DFT results

Calculations on Mg6Ca7Si14 (P6/mmm, no. 191) with r²SCAN yield an average volume per atom of 22.4 A^3/atom.
With r²SCAN+rVV10, we obtain for Pb2IF3 (P4/nmm, no. 129) an average volume per atom of 21.7 A^3/atom.
Calculations on BiMgNa (Cmc21, no. 36) with r²SCAN+rVV10 yield an average volume per atom of 27.5 A^3/atom.
Calculations on ZnPt5Mg4Ge5 (I-4m2, no. 119) with r²SCAN yield an average volume per atom of 18.1 A^3/atom.
Calculations on Cs2SiF6 (Fm-3m, no. 225) with r²SCAN yield an average volume per atom of 19.5 A^3/atom. In the lab, it shows a volume of 19.52 Å³/atom (diffraction).
Calculations on Er2OS2 (P21/c, no. 14) with r²SCAN yield an average volume per atom of 18.6 A^3/atom.
With r²SCAN, we obtain for AlNaP2S6 (Fdd2, no. 43) an average volume per atom of 23.6 A^3/atom.
With r²SCAN+rVV10, we obtain for PdK2O2 (Immm, no. 71) an average volume per atom of 15.8 A^3/atom.